Relaxed structures from a DFT study of interstitial Ag in GeO2 (P42/mnm)

They can include metastable forms and reference structures, such as a clean host or a free molecule. Learned potentials proposed many of the starting structures, and made any amorphous part.

A periodic cell (AgGe78O156, charge +2, atomic moments summing to 0.9 μB), relaxed in r2SCAN with forces of up to 0.11 eV/Å left:
235
Lattice="0 13.235 2.8701 -13.235 0 2.8701 8.8233 4.4117 11.4803" pbc="T T T"
O -5.254 0.874 1.428
O -0.904 0.858 1.447
Ge -2.238 2.248 1.438
O -0.891 5.299 1.441
O 1.369 1.358 2.814
O -7.349 1.427 2.868
O -3.069 1.361 2.869
O -5.721 3.107 2.868
O -1.347 3.076 2.865
Ge -4.395 4.435 2.874
Ge -8.781 4.451 2.869
Ge -0.028 4.453 2.889
O -7.453 5.767 2.867
O -3.07 5.767 2.872
O 1.338 5.776 2.878
O -5.754 7.469 2.868
O -1.37 7.469 2.873
Ge -0.042 8.785 2.872
O -3.102 10.129 2.872
O -9.576 0.943 4.279
Ge -2.205 2.214 4.306
Ge 2.192 2.206 4.309
Ge -6.552 2.268 4.333
Ge -11.046 2.402 4.339
O -7.944 3.567 4.309
O -3.54 3.564 4.31
O 0.848 3.555 4.297
O -12.392 3.657 4.321
O -9.671 5.274 4.31
O -5.254 5.275 4.318
O -0.871 5.279 4.324
Ge -11.029 6.617 4.305
Ge -6.589 6.606 4.313
Ge -2.22 6.615 4.316
Ge 2.207 6.613 4.313
O -7.932 7.936 4.299
O -3.559 7.95 4.309
O 0.849 7.96 4.313
O -9.667 9.577 4.289
O -5.267 9.657 4.317
O -0.879 9.668 4.311
Ge -6.587 10.988 4.302
Ge -2.27 10.968 4.336
O 0.75 12.298 4.281
O -3.57 12.363 4.312
O -7.455 1.362 5.731
O -1.342 3.063 5.742
O 3.06 3.063 5.735
Ge 0.002 4.406 5.749
O -7.452 5.756 5.748
O 1.344 5.751 5.742
O -10.161 7.46 5.743
O -1.36 7.468 5.749
Ge -8.778 8.76 5.742
O -11.912 10.11 5.74
O -7.477 10.157 5.742
O -9.997 11.562 5.739
O -5.772 11.891 5.741
O -1.37 11.877 5.733
Ag -11.029 13.235 5.739
Ge -4.406 13.244 5.742
Ge -0.01 13.23 5.744
Ge -8.496 13.317 5.738
O -10.159 3.101 5.768
O -5.733 3.086 5.768
Ge -8.793 4.438 5.751
Ge -4.385 4.419 5.754
O -3.06 5.758 5.756
O -5.747 7.461 5.754
O 3.067 7.46 5.752
Ge -4.411 8.787 5.752
Ge -0.028 8.795 5.75
O -3.086 10.146 5.77
O 1.331 10.139 5.765
Ge -6.614 2.206 7.184
O 0.858 3.55 7.18
O 5.266 3.547 7.178
O -7.956 3.555 7.18
O -3.538 3.552 7.187
O -9.67 5.279 7.181
O -5.252 5.267 7.191
O -0.859 5.266 7.183
O 3.55 5.264 7.177
Ge -6.593 6.597 7.196
Ge -2.2 6.608 7.194
Ge 2.2 6.608 7.178
O -7.934 7.935 7.188
O -3.548 7.947 7.19
O 0.847 7.95 7.18
O -9.669 9.579 7.191
O -5.263 9.658 7.18
O -0.867 9.677 7.178
O 3.555 9.685 7.157
Ge -11.013 10.835 7.206
Ge -6.584 10.991 7.18
Ge -2.207 11.029 7.186
Ge 2.211 11.036 7.172
O -7.923 12.381 7.186
O -3.557 12.376 7.173
O 0.863 12.385 7.159
O -5.257 14.109 7.18
O -0.851 14.101 7.163
O -5.752 3.063 8.618
O -1.34 3.063 8.618
O 3.056 3.063 8.612
Ge -8.823 4.409 8.614
Ge -4.402 4.4 8.62
Ge 0.001 4.409 8.613
Ge 4.405 4.409 8.609
O -7.463 5.747 8.626
O -3.061 5.747 8.628
O 1.345 5.751 8.616
O 5.755 5.761 8.615
O -5.747 7.466 8.628
O -1.347 7.471 8.624
O 3.063 7.477 8.604
Ge -8.797 8.781 8.627
Ge -4.398 8.811 8.618
Ge 0 8.823 8.61
Ge 4.397 8.837 8.603
O -7.482 10.168 8.602
O -3.064 10.17 8.616
O 1.346 10.176 8.596
O -10.198 11.883 8.55
O -5.755 11.885 8.605
O -1.346 11.896 8.604
O 3.06 11.899 8.593
Ge -8.817 13.247 8.61
Ge -4.406 13.238 8.611
Ge -0.003 13.238 8.606
Ge 4.402 13.247 8.601
O -3.058 14.584 8.608
O 1.339 14.583 8.602
O 3.556 5.271 10.048
Ge -2.212 6.61 10.048
Ge 2.207 6.618 10.034
Ge 6.583 6.656 10.041
O 0.866 7.971 10.042
O 5.263 7.989 10.04
O -5.279 9.688 10.029
O -0.848 9.698 10.04
O 3.547 9.7 10.03
Ge -6.625 11.038 10.035
Ge -2.202 11.039 10.043
Ge 2.198 11.039 10.027
O -7.982 12.38 10.03
O -3.551 12.384 10.044
O 0.857 12.381 10.037
O 5.251 12.381 10.031
O -9.695 14.095 10.025
O -5.266 14.1 10.043
O -0.859 14.097 10.04
O 3.536 14.095 10.034
Ge -2.203 15.438 10.047
Ge 2.201 15.444 10.043
O 0.85 3.546 10.057
O -3.541 3.551 10.066
O -5.254 5.266 10.062
O -0.864 5.262 10.062
Ge -6.609 6.609 10.057
O -7.956 7.959 10.061
O -3.555 7.962 10.063
Ge -4.418 4.399 11.481
Ge 0.01 4.417 11.476
Ge 4.405 4.404 11.478
O -3.037 5.763 11.54
O 1.37 5.771 11.487
O 5.77 5.756 11.48
O -5.753 7.479 11.489
O -1.332 7.508 11.455
O 3.085 7.502 11.45
O 7.476 7.49 11.478
Ge -4.439 8.866 11.463
Ge 0.026 8.853 11.47
Ge 4.41 8.86 11.468
O -7.489 10.181 11.464
O -3.068 10.187 11.469
O 1.359 10.179 11.472
O 5.747 10.187 11.467
O -5.773 11.9 11.465
O -1.346 11.896 11.479
O 3.059 11.889 11.465
O 7.452 11.891 11.473
Ge -4.413 13.238 11.477
Ge -0.003 13.241 11.471
Ge 4.384 13.229 11.467
O -7.484 14.584 11.474
O -3.061 14.584 11.485
O 1.341 14.584 11.478
O 5.732 14.561 11.453
O -5.312 5.266 12.905
O -0.75 5.35 12.939
Ge 2.269 6.682 12.884
Ge -2.222 6.812 12.884
O 0.878 7.98 12.909
O 5.266 7.99 12.903
O -3.566 8.068 12.9
O -5.302 9.712 12.903
O -0.85 9.687 12.908
O 3.559 9.697 12.911
Ge -2.209 11.034 12.908
Ge 2.22 11.032 12.905
Ge 6.589 11.042 12.908
Ge -6.643 11.051 12.896
O -3.566 12.368 12.91
O 0.871 12.368 12.896
O 5.254 12.373 12.903
O -5.28 14.092 12.912
O -0.848 14.092 12.923
O 3.539 14.083 12.911
O 7.944 14.081 12.912
Ge -6.622 15.441 12.908
Ge -2.192 15.439 12.911
Ge 2.204 15.433 12.915
Ge 6.552 15.379 12.888
O 5.256 16.773 12.911
Ge -4.458 8.886 14.348
O -3.075 10.187 14.348
O -1.339 11.871 14.342
Ge -4.442 13.209 14.34
Ge 0.028 13.193 14.331
Ge 4.395 13.212 14.347
O -3.076 14.546 14.323
O -3.238 6.085 14.352
O -1.323 7.537 14.351
O 1.346 14.571 14.356
O 7.349 16.221 14.352
O -5.781 16.285 14.36
O -1.369 16.289 14.406
O 3.067 16.286 14.351
Ge 8.496 17.566 14.352
O -3.564 12.373 15.781
Ge -2.189 15.245 15.752
O -3.659 16.704 15.812
O 0.903 16.79 15.773

A periodic cell (AgGe32O64, charge +1), relaxed in r2SCAN with forces of up to 0.23 eV/Å left:
97
Lattice="0 8.8233 -5.7402 8.8233 0 -5.7402 -8.8233 0 -5.7402" pbc="T T T"
O 0.851 7.947 -15.774
Ge -0.03 4.427 -14.329
O -1.394 7.46 -14.345
O 3.035 7.478 -14.296
Ge -0.017 8.786 -14.347
O 0.842 3.536 -12.912
O -0.882 5.264 -12.897
Ge 2.218 6.464 -12.927
Ge -2.264 6.573 -12.93
O 0.695 7.794 -12.931
O -3.59 7.935 -12.912
O 5.289 7.959 -12.919
O 1.334 1.327 -11.468
O 3.05 3.032 -11.468
O -1.339 3.065 -11.467
Ge -4.41 4.412 -11.468
Ge -0.017 4.381 -11.467
O -3.093 5.727 -11.469
O 1.336 5.697 -11.466
O 5.738 5.741 -11.468
O 3.28 7.134 -11.464
O -1.483 7.428 -11.466
O -5.764 7.468 -11.466
O 7.45 7.483 -11.467
Ge -0.264 8.731 -11.466
Ge -4.425 8.81 -11.469
Ge 8.817 8.809 -11.468
O -0.841 0.858 -10.023
Ge -2.171 2.216 -10.01
Ge 2.186 2.182 -10.033
O -3.548 3.529 -10.037
O 0.841 3.534 -10.023
O 5.271 3.519 -10.036
O 3.541 5.172 -10.01
O -5.269 5.261 -10.021
O -0.882 5.265 -10.039
Ge 2.216 6.479 -10.008
Ge -6.618 6.611 -10.034
Ge -2.266 6.571 -10.007
Ge 6.609 6.593 -10.039
O 0.724 7.82 -10.014
O -3.591 7.934 -10.024
O 5.29 7.961 -10.016
Ge -4.418 0.004 -8.591
Ge 4.41 0.006 -8.605
O -3.045 1.336 -8.592
O 1.357 1.319 -8.553
O -5.764 3.059 -8.58
O -1.341 3.065 -8.58
O 3.057 3.064 -8.619
Ge -4.399 4.368 -8.605
Ge -0.03 4.43 -8.608
Ge 4.422 4.371 -8.591
O -7.482 5.729 -8.617
O -3.087 5.726 -8.578
O 1.338 5.736 -8.58
O 5.734 5.726 -8.617
O -1.389 7.458 -8.595
O 3.037 7.476 -8.633
Ge -0.012 8.788 -8.588
O -5.282 0.849 -7.163
O -0.893 0.829 -7.176
O 3.689 0.975 -7.178
Ge -6.637 2.183 -7.162
Ge -2.218 2.202 -7.157
Ge 6.652 2.216 -7.185
Ge 2.173 2.345 -7.188
O -3.552 3.519 -7.157
O 5.275 3.53 -7.159
O 0.855 3.645 -7.19
O -5.28 5.168 -7.185
O -0.881 5.277 -7.159
O 3.551 5.26 -7.173
Ge -2.212 6.594 -7.156
Ge 2.206 6.611 -7.16
O 0.852 7.947 -7.161
Ag 2.148 0.02 -5.803
Ge 4.639 0.042 -5.726
O -3.054 1.31 -5.727
O 5.865 1.356 -5.726
O 1.087 1.738 -5.722
O -1.348 3.059 -5.728
O 3.069 3.099 -5.727
Ge -4.414 4.368 -5.726
Ge -0.018 4.431 -5.726
O 1.341 5.765 -5.726
O -5.281 0.847 -4.293
O -0.893 0.828 -4.278
O 3.661 0.95 -4.288
Ge -2.216 2.203 -4.298
Ge 2.174 2.331 -4.268
O 0.857 3.642 -4.263
O -0.882 5.277 -4.295
O -3.038 1.334 -2.865
O 1.355 1.32 -2.898
O -1.341 3.065 -2.875
O -0.842 0.857 -1.431

A periodic cell (AgGe32O64, charge +2, atomic moments summing to 0.9 μB), relaxed in r2SCAN with forces of up to 0.24 eV/Å left:
97
Lattice="0 8.8233 -5.7402 8.8233 0 -5.7402 -8.8233 0 -5.7402" pbc="T T T"
O 0.619 7.788 -15.797
O -1.377 7.489 -14.353
O 1.35 5.738 -14.32
O -3.51 7.976 -12.961
O 0.86 3.607 -12.929
O -0.864 5.295 -12.932
Ge -2.192 6.613 -12.92
Ge 2.222 6.647 -12.918
O 0.87 7.99 -12.938
O 5.248 7.955 -12.932
O 1.159 1.614 -11.485
O -1.334 3.083 -11.486
O 3.064 3.12 -11.497
Ge 4.427 4.448 -11.485
Ge -0.018 4.466 -11.502
O -3.066 5.774 -11.487
O 1.348 5.794 -11.495
O 5.745 5.761 -11.483
O -5.561 7.246 -11.483
O -1.351 7.511 -11.495
O 3.071 7.496 -11.489
O 7.365 7.471 -11.51
Ge 8.561 8.805 -11.527
Ge -2.219 2.231 -10.056
O -3.534 3.548 -10.058
O 5.277 3.562 -10.054
O -0.867 5.308 -10.058
Ge -2.181 6.625 -10.056
Ge 2.209 6.639 -10.055
O 0.868 7.981 -10.052
O -0.89 0.869 -10.044
Ge 2.175 2.492 -10.015
O 0.841 3.687 -10.032
O -5.242 5.171 -10.031
O 3.542 5.278 -10.046
Ge -6.578 6.367 -10.017
Ge 6.587 6.612 -10.04
O -3.509 7.987 -10.044
O 5.257 7.975 -10.047
O 1.381 1.362 -8.688
O -5.78 7.495 -8.688
Ge -0.046 0.002 -8.6
O -3.063 1.375 -8.605
O -5.727 3.054 -8.611
O -1.334 3.098 -8.637
O 3.073 3.121 -8.579
O 7.489 3.093 -8.61
Ge -4.37 4.378 -8.596
Ge 4.44 4.437 -8.621
Ge 8.808 4.42 -8.622
Ge -0.029 4.477 -8.596
O -3.067 5.758 -8.638
O 1.328 5.803 -8.61
O 5.758 5.764 -8.61
O -1.336 7.481 -8.605
O 3.061 7.498 -8.603
O -0.824 0.901 -7.191
O 3.554 0.866 -7.198
Ge 2.202 2.209 -7.177
Ge 6.615 2.245 -7.179
Ge -6.626 2.276 -7.202
Ge -2.151 2.256 -7.204
O -3.531 3.56 -7.163
O 0.851 3.563 -7.197
O 5.287 3.562 -7.19
O -5.252 5.292 -7.197
O -0.869 5.296 -7.163
O 3.564 5.252 -7.189
Ge -2.249 6.599 -7.206
Ge 2.226 6.582 -7.201
O -5.267 0.849 -7.113
O 0.866 8.008 -7.114
Ge -4.138 0.053 -5.785
O 5.774 1.346 -5.755
O -2.941 1.385 -5.769
O 3.075 3.062 -5.755
Ge 4.439 4.392 -5.761
O 1.359 5.736 -5.759
Ge 0.011 0.019 -5.747
Ge 4.412 0.013 -5.747
O 1.354 1.359 -5.748
O -1.321 3.096 -5.743
Ge -0.003 4.408 -5.745
Ag -6.612 0.019 -5.032
O -0.833 0.881 -4.307
O 3.556 0.875 -4.312
O -5.016 1.068 -4.317
Ge -2.163 2.245 -4.3
Ge 2.215 2.217 -4.314
O 0.881 3.578 -4.306
O -0.853 5.295 -4.315
Ge -4.354 0.031 -2.86
Ge 0.02 0.007 -2.884
Ge 4.404 0.025 -2.883
O -3.022 1.368 -2.872
O 1.363 1.358 -2.863
O -0.891 0.879 -1.483

A periodic cell (AgGe32O64, charge +1), relaxed in r2SCAN with forces of up to 0.25 eV/Å left:
97
Lattice="0 8.8233 -5.7402 8.8233 0 -5.7402 -8.8233 0 -5.7402" pbc="T T T"
O 0.862 7.983 -15.819
Ge -0.02 4.47 -14.361
O -1.34 7.48 -14.352
O 1.339 5.794 -14.344
O 3.071 7.491 -14.347
O 0.848 3.673 -12.924
O -0.863 5.304 -12.902
Ge -2.187 6.625 -12.905
Ge 2.217 6.639 -12.903
O -3.512 7.979 -12.918
O 0.87 7.977 -12.91
O 5.258 7.979 -12.914
O -1.333 3.092 -11.476
O 3.07 3.115 -11.464
Ge -4.391 4.394 -11.456
Ge 4.426 4.441 -11.475
Ge -0.01 4.465 -11.453
O -3.067 5.764 -11.476
O 1.353 5.795 -11.466
O 5.75 5.763 -11.477
O -1.352 7.504 -11.47
O 3.073 7.499 -11.47
O 7.381 7.477 -11.456
Ge 8.634 8.797 -11.458
O 1.114 1.658 -11.411
O -5.532 7.206 -11.42
O 5.292 3.559 -10.053
O -0.888 0.856 -10.015
Ge -2.187 2.239 -10.046
Ge 2.184 2.275 -10.022
O -3.535 3.55 -10.029
O 0.873 3.642 -10.013
O -5.27 5.22 -10.015
O -0.866 5.308 -10.028
O 3.572 5.289 -10.028
Ge -6.586 6.583 -10.02
Ge -2.213 6.617 -10.047
Ge 2.225 6.648 -10.035
Ge 6.582 6.608 -10.019
O -3.515 7.998 -10.018
O 0.861 7.98 -10.033
O 5.256 7.966 -10.036
Ge -4.352 0.042 -8.619
Ge 0.02 0.004 -8.603
Ge 4.404 0.028 -8.603
O -2.987 1.355 -8.626
O 1.353 1.366 -8.606
O 5.764 1.373 -8.613
O -5.773 3.117 -8.623
O -1.322 3.096 -8.612
O 3.084 3.062 -8.605
O 7.492 3.097 -8.586
Ge -4.389 4.416 -8.594
Ge -0.01 4.441 -8.594
Ge 4.443 4.386 -8.62
O 1.373 5.739 -8.624
O -3.076 5.762 -8.611
O 5.756 5.758 -8.587
O -1.412 7.5 -8.626
O 3.066 7.493 -8.56
Ge -0.046 8.811 -8.617
O -0.833 0.877 -7.174
O 3.554 0.88 -7.171
O -4.968 1.106 -7.225
Ge -2.165 2.238 -7.187
Ge 2.206 2.216 -7.161
Ge 6.61 2.23 -7.166
Ge -6.657 2.421 -7.181
O -3.537 3.561 -7.164
O 0.874 3.579 -7.169
O 5.286 3.552 -7.163
O 3.574 5.187 -7.184
O -5.274 5.277 -7.169
O -0.861 5.296 -7.164
Ge 2.251 6.441 -7.181
Ge -2.234 6.618 -7.184
O 0.58 7.748 -7.223
Ag -6.613 0.033 -6.45
Ge 0.011 0.011 -5.738
Ge 4.413 0.021 -5.739
Ge -4.208 0.06 -5.722
O -2.954 1.379 -5.715
O 1.351 1.357 -5.729
O 5.777 1.352 -5.731
O -1.326 3.092 -5.737
O 3.07 3.063 -5.726
Ge -0.002 4.415 -5.733
O 1.354 5.739 -5.721
O -5.261 0.872 -4.34
O -0.831 0.889 -4.295
O 3.564 0.876 -4.294
Ge -2.157 2.248 -4.278
Ge 2.2 2.208 -4.296
O 0.852 3.566 -4.287
O -0.868 5.297 -4.312
O 1.357 1.366 -2.821
O -0.886 0.874 -1.437

A periodic cell (AgGe32O64, charge +3), relaxed in HSE06 with forces of up to 0.18 eV/Å left:
97
Lattice="0 8.8233 -5.7402 8.8233 0 -5.7402 -8.8233 0 -5.7402" pbc="T T T"
O 0.787 7.939 -15.843
O -1.348 7.462 -14.358
O 1.319 5.749 -14.32
Ge 4.406 8.82 -14.335
O 0.84 3.626 -12.914
O -0.869 5.275 -12.91
Ge -2.171 6.604 -12.904
Ge 2.206 6.633 -12.901
O -3.513 7.977 -12.92
O 0.863 7.984 -12.92
O 5.241 7.95 -12.923
O 1.231 1.592 -11.475
O -1.351 3.055 -11.474
O 3.067 3.113 -11.474
Ge 4.424 4.443 -11.474
Ge -0.033 4.455 -11.474
O 5.732 5.746 -11.474
O -3.064 5.772 -11.474
O 1.34 5.785 -11.474
O -5.645 7.235 -11.474
O 7.342 7.402 -11.474
O -1.355 7.5 -11.474
O 3.059 7.475 -11.474
Ge 8.437 8.747 -11.475
Ge 4.396 8.814 -11.474
O -0.903 0.849 -10.028
Ge -2.245 2.223 -10.045
Ge 2.195 2.417 -9.987
O -3.547 3.551 -10.038
O 0.839 3.625 -10.034
O 5.281 3.561 -10.043
O -5.255 5.201 -10.034
O -0.869 5.275 -10.039
O 3.552 5.268 -10.024
Ge -6.611 6.41 -9.988
Ge -2.171 6.603 -10.044
Ge 2.206 6.633 -10.048
Ge 6.557 6.569 -10.005
O -3.512 7.976 -10.027
O 0.863 7.984 -10.028
O 5.24 7.95 -10.025
O 1.378 1.366 -8.66
O -5.794 7.46 -8.659
Ge 0.002 0.006 -8.595
O -3.068 1.365 -8.59
O 5.756 1.365 -8.617
O -5.734 3.078 -8.629
O -1.344 3.07 -8.633
O 3.089 3.079 -8.579
O 7.48 3.07 -8.575
Ge -4.377 4.404 -8.591
Ge -0.039 4.422 -8.591
Ge 4.446 4.404 -8.617
Ge 8.784 4.422 -8.617
O 1.32 5.748 -8.629
O -3.073 5.756 -8.633
O 5.75 5.756 -8.575
O -1.348 7.462 -8.59
Ge 4.406 8.82 -8.612
O 3.028 7.46 -8.549
O 3.545 0.843 -7.18
O -0.834 0.876 -7.183
Ge 2.201 2.194 -7.162
Ge 6.578 2.223 -7.162
Ge -2.15 2.257 -7.202
Ge -6.628 2.417 -7.222
O -3.542 3.561 -7.164
O 0.856 3.559 -7.183
O 5.277 3.551 -7.17
O 3.568 5.201 -7.174
O -5.272 5.268 -7.184
O -0.874 5.266 -7.164
Ge 2.213 6.41 -7.22
Ge -2.267 6.569 -7.203
O -5.203 0.887 -7.106
O 0.784 7.939 -7.106
Ag -6.62 0 -5.734
Ge 0.011 0.013 -5.734
Ge -4.03 0.079 -5.733
O 5.762 1.326 -5.734
O -2.935 1.424 -5.734
O 1.349 1.352 -5.734
O 3.067 3.04 -5.734
O -1.324 3.081 -5.734
Ge -0.017 4.384 -5.734
Ge 4.441 4.372 -5.734
O 1.34 5.713 -5.734
O -5.201 0.887 -4.362
O 3.544 0.843 -4.288
O -0.833 0.876 -4.285
Ge 2.201 2.194 -4.306
Ge -2.15 2.257 -4.266
O 0.856 3.559 -4.284
O -0.874 5.266 -4.304
Ge 0.001 0.006 -2.873
O 1.378 1.366 -2.809
O -0.904 0.85 -1.44

A periodic cell (AgGe32O64, charge +2, net moment 1 μB), relaxed in HSE06:
97
Lattice="0 8.8233 -5.7402 8.8233 0 -5.7402 -8.8233 0 -5.7402" pbc="T T T"
O 0.745 7.907 -15.81
O 1.331 5.754 -14.33
O -1.37 7.464 -14.35
Ge -0.001 8.816 -14.345
O 0.845 3.656 -12.924
O -0.873 5.287 -12.91
Ge -2.187 6.608 -12.901
Ge 2.213 6.634 -12.908
O -3.517 7.978 -12.911
O 0.863 7.978 -12.92
O 5.237 7.956 -12.924
O 1.205 1.682 -11.474
O -1.35 3.066 -11.474
O 3.083 3.126 -11.474
Ge 4.423 4.439 -11.474
Ge -0.031 4.462 -11.474
O 5.729 5.747 -11.474
O -3.066 5.76 -11.474
O 1.344 5.791 -11.474
O -5.621 7.144 -11.474
O 7.333 7.41 -11.474
O -1.354 7.493 -11.474
O 3.061 7.481 -11.474
Ge 8.481 8.728 -11.474
Ge 4.397 8.822 -11.474
O -0.899 0.848 -10.037
Ge -2.229 2.218 -10.046
Ge 2.176 2.403 -10.01
O -3.544 3.539 -10.038
O 5.289 3.559 -10.042
O 0.845 3.655 -10.024
O -5.261 5.171 -10.024
O -0.873 5.287 -10.038
O 3.558 5.271 -10.025
Ge -6.593 6.423 -10.009
Ge -2.187 6.608 -10.047
Ge 2.213 6.633 -10.04
Ge 6.552 6.575 -10.005
O -3.517 7.978 -10.037
O 0.863 7.978 -10.028
O 5.237 7.956 -10.024
O 1.37 1.363 -8.657
O -5.785 7.463 -8.658
Ge -4.415 0.011 -8.604
Ge 4.408 0.01 -8.604
O -3.046 1.362 -8.598
O -5.748 3.072 -8.618
O -1.333 3.073 -8.632
O 3.075 3.073 -8.59
O 7.49 3.074 -8.577
Ge -4.384 4.39 -8.59
Ge -0.033 4.436 -8.59
Ge 4.44 4.39 -8.618
Ge 8.791 4.437 -8.618
O -3.083 5.753 -8.632
O 1.331 5.753 -8.618
O 5.741 5.753 -8.576
O -1.371 7.464 -8.598
O 3.038 7.464 -8.55
Ge -0.001 8.816 -8.604
O 3.544 0.848 -7.18
O -0.83 0.87 -7.184
Ge 2.194 2.193 -7.167
Ge 6.594 2.218 -7.162
Ge -2.145 2.252 -7.204
Ge -6.647 2.404 -7.198
O 5.28 3.539 -7.17
O -3.535 3.559 -7.166
O 0.849 3.555 -7.183
O 3.562 5.171 -7.184
O -5.265 5.271 -7.183
O -0.882 5.267 -7.166
Ge 2.231 6.422 -7.2
Ge -2.271 6.575 -7.204
O -5.16 0.919 -7.138
O 0.743 7.907 -7.139
Ag -6.62 0.003 -5.735
Ge 0.01 0.005 -5.734
Ge -4.073 0.098 -5.734
O 1.345 1.345 -5.734
O 5.761 1.334 -5.734
O -2.925 1.416 -5.734
O 3.064 3.035 -5.734
O -1.322 3.08 -5.734
Ge -0.016 4.388 -5.734
Ge 4.438 4.364 -5.734
O 1.324 5.702 -5.734
O 3.544 0.848 -4.288
O -5.16 0.919 -4.329
O -0.83 0.87 -4.284
Ge 2.194 2.193 -4.301
Ge -2.145 2.252 -4.264
O 0.849 3.555 -4.284
O -0.882 5.267 -4.302
O -3.046 1.362 -2.87
O 1.37 1.363 -2.811
O -0.899 0.848 -1.431

A periodic cell (AgGe32O64, charge +1), relaxed in HSE06 with forces of up to 0.13 eV/Å left:
97
Lattice="0 8.8233 -5.7402 8.8233 0 -5.7402 -8.8233 0 -5.7402" pbc="T T T"
O 0.565 7.788 -15.738
O -1.424 7.492 -14.336
Ge -0.058 8.809 -14.346
O 0.864 3.654 -12.946
O -0.865 5.309 -12.934
Ge -2.212 6.619 -12.913
Ge 2.225 6.648 -12.929
O -3.519 8.001 -12.933
O 0.858 7.987 -12.932
O 5.255 7.973 -12.928
O 1.158 1.671 -11.545
O -1.342 3.094 -11.488
O 3.074 3.118 -11.487
Ge 4.427 4.444 -11.484
Ge -0.018 4.475 -11.51
O -3.058 5.763 -11.488
O 1.355 5.803 -11.495
O 5.746 5.766 -11.485
O -5.566 7.19 -11.54
O -1.349 7.495 -11.491
O 3.068 7.497 -11.495
O 7.366 7.465 -11.503
Ge 8.601 8.776 -11.501
O -0.889 0.878 -10.054
Ge -2.215 2.231 -10.057
O -3.538 3.551 -10.056
O 5.29 3.57 -10.053
O -0.863 5.306 -10.056
O 3.557 5.279 -10.051
Ge -2.185 6.625 -10.057
Ge 2.218 6.642 -10.057
O -3.508 7.975 -10.054
Ge 2.146 2.454 -10.041
O 0.836 3.688 -10.038
O -5.238 5.171 -10.037
Ge -6.551 6.407 -10.042
Ge 6.578 6.611 -10.032
O 0.869 7.984 -10.047
O 5.249 7.983 -10.046
O 1.359 1.385 -8.665
O -5.758 7.472 -8.665
Ge -4.42 0.029 -8.612
O -3.051 1.38 -8.609
O -5.745 3.059 -8.613
O -1.335 3.095 -8.633
O 3.051 3.11 -8.608
O 7.504 3.093 -8.607
Ge -4.378 4.382 -8.596
Ge 4.433 4.417 -8.628
Ge 8.814 4.44 -8.628
Ge -0.023 4.476 -8.596
O -7.45 5.746 -8.607
O -3.065 5.761 -8.632
O 1.344 5.797 -8.613
O 5.743 5.764 -8.607
O -1.347 7.476 -8.609
O 3.064 7.486 -8.608
O -0.83 0.883 -7.189
O 3.566 0.869 -7.192
Ge 2.2 2.208 -7.189
Ge 6.635 2.238 -7.173
Ge -6.642 2.288 -7.197
Ge -2.152 2.251 -7.205
O 5.287 3.548 -7.194
O -3.533 3.563 -7.169
O 0.848 3.576 -7.193
O 3.56 5.205 -7.205
O -5.248 5.28 -7.192
O -0.867 5.293 -7.169
Ge -2.246 6.606 -7.205
Ge 2.24 6.569 -7.196
O -5.242 0.87 -7.135
O 0.843 7.987 -7.136
Ge -4.175 0.08 -5.758
O -2.94 1.39 -5.764
O 1.355 1.36 -5.755
O 3.069 3.054 -5.756
Ge 4.44 4.383 -5.769
Ge 0.014 0.01 -5.744
Ge 4.41 0.023 -5.743
O 5.773 1.361 -5.75
O -1.322 3.091 -5.745
Ge -0.002 4.413 -5.745
O 1.348 5.737 -5.748
Ag -6.612 0.025 -5.031
O -0.825 0.874 -4.306
O 3.555 0.873 -4.307
O -4.956 1.065 -4.259
Ge -2.154 2.246 -4.292
Ge 2.205 2.215 -4.318
O 0.867 3.577 -4.311
O -0.866 5.286 -4.313
Ge -4.34 0.045 -2.865
Ge 0.02 0.004 -2.873
O -2.975 1.365 -2.855
O 1.359 1.37 -2.869
O -0.883 0.855 -1.454
